Computed values

| Formula | Space group | System | Method | Remark | Result | expt. |
|---|---|---|---|---|---|---|
| MnNi15Zn4 | P4/mmm | (102) surface | DFT (r2SCAN) | - | surface energy 2.4 J/m² | - |
| W2NiB2 | Immm | (011) surface, no spin | DFT (r2SCAN) | - | surface energy 3.6 J/m² | - |
| TaPd6Zn | P4/mmm | (112) surface | DFT (r2SCAN) | - | work function 4.9 eV | - |
| orthorhombic Ca2ZrO4 | Pbam, orthorhombic | - | PBE0 | - | energy of formation -3.3 eV per atom | - |
| AlThSbO6 | P-31c | - | hybrid DFT (HSE06) | - | calculated band gap 5.9 eV | - |
| Hg3BeS4 | I-42m | - | DFT (PBEsol) | - | bulk modulus 68 GPa | - |
| orthorhombic Sc3ZrN4 | Cmmm, orthorhombic | - | DFT (r2SCAN) | - | elongation of the equilibrium shape 1.02; flatness of the equilibrium shape 1; mean surface energy of the equilibrium shape 1.45 J/m²; formation energy of a 5 nm particle -2.008 eV per atom; sphericity of the equilibrium shape 0.81 | - |
| orthorhombic BaAl2Si2(001) surface | Pnma, orthorhombic | - | DFT (r2SCAN) | on (001), N next to Al and Ba, H to Si | energy of NH3's fragments side by side in r2SCAN -1.32 eV | - |
| triclinic CuTe7Se8O32 | P1, triclinic | - | DFT (r2SCAN) | - | volume 16 Å³ per atom | - |
| rhombohedral Ba2NF | R-3m, rhombohedral | - | DD-RSH-CAM with spin-orbit coupling | - | calculated excess of the least direct gap over the band gap by DD-RSH-CAM 0.00 eV | - |
| monoclinic Mn5Si | C2/m, monoclinic | - | DFT (r2SCAN) | - | largest atomic moment 3.54 μB; magnetisation 0.00 T; size of the spin polarisation at Fermi level 0.00 % | - |
| tetragonal MgGaVO4(110) surface | P4122, tetragonal | - | r²SCAN+U | - | adsorption energy of H on an anion -0.97 eV | - |
| monoclinic HoICl2 | C2/m, monoclinic | - | hybrid DFT (HSE06) | 4f levels left out | calculated band gap 4.5 eV | - |
| Bi3In5Se12 | Ia-3d | - | HSE06+D3 | - | calculated band gap 2.0 eV | - |
| monoclinic NiSiO3 (nickel metasilicate) | C2/c, monoclinic | (110)-oriented surface | DFT (r2SCAN) | - | ionization potential 6.7 eV | - |
| tetragonal MnSn2O6 | P42/mnm, tetragonal | - | r²SCAN+U | - | calculated band gap 1.3 eV | - |
| orthorhombic LuNb2B4 | Immm, orthorhombic | - | DFT (r2SCAN) | - | volume 11 Å³ per atom | - |
| Sr2SnSe4 | Ama2 | - | evGW0 | - | calculated band gap 3.5 eV | - |
| pyrite-type nickel diphosphide(100) surface | - | NSP calculation | DFT (r2SCAN) | - | surface energy 1.1 J/m² | - |
| orthorhombic Y4IrSi3 | Pmm2, orthorhombic | neutral missing yttrium atom (v_Y), Y-rich conditions | DFT (r2SCAN) | - | defect formation energy 3.3 eV | - |
| orthorhombic perovskite strontium hafnate | Pnma, orthorhombic | NSP calculation | DFT (r2SCAN) | - | calculated least direct gap 4.78 eV | SrHfO3 (Pnma): band gap = 6.1 eV (film, spectroscopic ellipsometry) |
| monoclinic Zr4Co2In5 | P2/m, monoclinic | - | DFT (r2SCAN) | - | largest atomic moment 1.07 μB; magnetisation 0.00 T; size of the spin polarisation at Fermi level 0.00 %; lead of parallel spins over the best other order -35 meV per magnetic atom | - |
| perovskite cadmium hafnate | - | - | DD-r²SCANH with spin-orbit coupling | - | calculated band gap 4.9 eV | - |
| monoclinic K6Si2O7 | P21/c, monoclinic | - | G₀W₀@r²SCAN | - | calculated least direct gap by G0W0 with spin-orbit coupling 6.83 eV; calculated excess of the least direct gap over the band gap by G0W0 with spin-orbit coupling 0.00 eV | - |
| hexagonal Mg2Sn3O8 | P63mc, hexagonal | - | hybrid DFT (HSE06) | - | calculated least direct gap 4.03 eV; calculated band gap with spin-orbit coupling 4.03 eV; density 5.62 g/cm³; energy above competing phases 64 meV/atom | - |
| trigonal Ti6CO2 | P-31m, trigonal | - | DFT (r2SCAN) | - | density 4.92 g/cm³; cohesive energy 6.18 eV/atom; states at Fermi level 0.621 per eV per atom | - |
| orthorhombic ordered GaSb0.25P0.75(111) surface | Amm2, orthorhombic | - | r²SCAN+rVV10 | - | surface energy 0.9 J/m² | - |
| trigonal Hf6C | P-31m, trigonal | - | DFT-LDA | - | net moment 0.0 μB per atom | - |
| beta-NaFeO2-type magnesium tin nitride | - | hydrogen interstitial (H_i) | DFT (r2SCAN) | may include the filling of a band | binding energy of one added H atom -1.17 eV | - |
| rhombohedral CuGePSe | R3m, rhombohedral | - | r²SCAN+rVV10 | - | net moment 0.0 μB per atom | - |
| Ba2ThS4 | Pbam | - | DFT (r2SCAN) | - | shear modulus 23 GPa; Young's modulus 59 GPa | - |
| orthorhombic Y2Cu3Ga5(021) surface | Ibam, orthorhombic | - | DFT (r2SCAN) | - | surface energy 1.4 J/m² | - |